Crystal	Symmetry	Case	Theory	Remark	Volume per atom [Å³/atom]	experiment
Ga2AlSb3	P3m1	-	LDA	-	28.0	-
NaAuC2N2	R-3	at 5 GPa	PBEsol	-	14.6	-
ordered HfSi0.5Ge0.5	Pmmm	-	LDA	-	17.2	-
Ni2HfSi2	I4/mmm	-1% biaxial strain parallel to (001)	PBEsol	-	13.1	-
Sc2PBr	P4/mmm	under an applied pressure of 12 GPa	RPBE	-	17.1	-
CuCrV3O10	C2/m	-	PBE+U	-	12.4	-
ordered Si0.5Sn0.5	Fm-3m	-1.5% biaxial strain parallel to (001)	GFN1-xTB (tight binding)	-	19.0	-
ScSbS3	Cm	under an applied pressure of 1 GPa	PET-OMat-S+D3(BJ) (machine-learned potential)	-	20.2	-
strontium magnesium tungstate	I4/m	ε_[001] = +0.5%, uniaxial	SevenNet-l3i5 (machine-learned potential)	-	12.9	-
Ga2SrAs2	P21/c	-	PBEsol	-	23.6	-
Mn3CdTe4	P-3m1	under an applied pressure of 6 GPa	optB86b-vdW	-	21.8	-
PbCd6HgSe8	Pm	+1% biaxial strain in the (001) plane	LDA	-	29.0	-
ordered Ga0.75Al0.25Sb	R3m	ε_[0001] = +2%, uniaxial	PET-OMat-S (machine-learned potential)	-	30.5	-
CuLi2Sb	F-43m	+1% biaxial strain parallel to (001)	revPBE	-	16.6	-
CrMnTe2	Pnnm	+1.5% biaxial strain in the (001) plane	PET-OMat-S (machine-learned potential)	-	23.6	-
ZrSi2C3	P3m1	-	LDA	-	11.9	-
AlB2-type magnesium diboride	P6/mmm	ε_[1-100] = +1.5%, uniaxial	PBE	-	9.7	unstrained MgB2 (P6/mmm): volume 9.68 Å³/atom (diffraction)
Ni2Co3Fe5	P4/mmm	-	EAM (force field)	doubtful: it relaxed to a cell whose proportions differ from the given one's by over 8%	11.4	-
Al2Ru4NbTi	P4/mmm	-	PBE	-	14.5	-
ordered HfGe0.5Si0.5O4	I-4	+2.4% biaxial strain parallel to (110)	MACE-MPA-0 (machine-learned potential)	-	10.6	-
phenacite-type trigermanium tetranitride	-	ε_[0001] = +3%, uniaxial	SevenNet-l3i5+D3(BJ) (machine-learned potential)	-	12.7	-
gamma-CuBr	F-43m	-	GFN1-xTB (tight binding)	-	24.5	volume 23.09 Å³/atom (diffraction)
LaBiAl2O6	P42/mcm	at 12 GPa	PET-OMAD-S (machine-learned potential)	-	10.2	-
metallic silver	R-3m	ε_[1-100] = +3%, uniaxial	PET-OMAD-S (machine-learned potential)	-	16.8	unstrained Ag (Fm-3m): volume 16.87 Å³/atom (diffraction)
FeCo	Pm-3m	-	PBE	-	11.6	volume 11.66 Å³/atom (diffraction)
ordered CdTe0.5Se0.5	P-4m2	-2.4% biaxial strain parallel to (110)	r2SCAN	-	31.4	-
WNbSSe3	P3m1	-1% biaxial strain parallel to (0001)	PBE+D3(BJ)	-	19.5	-
Ga2InP2As	P3m1	under an applied pressure of 6 GPa	PET-MAD-S 1.6 (machine-learned potential)	-	21.2	-
Ti3Co3GeSi2	P-6	-	SevenNet-0 (machine-learned potential)	-	13.2	-
InSbSTe2	R3m	-	PBE+D3(BJ)	-	27.9	-
TaPb2ScO6	Pmm2	-	PBEsol	-	13.6	-
C15 Al2Ca	-	-	PBE	-	21.4	volume 21.49 Å³/atom (diffraction)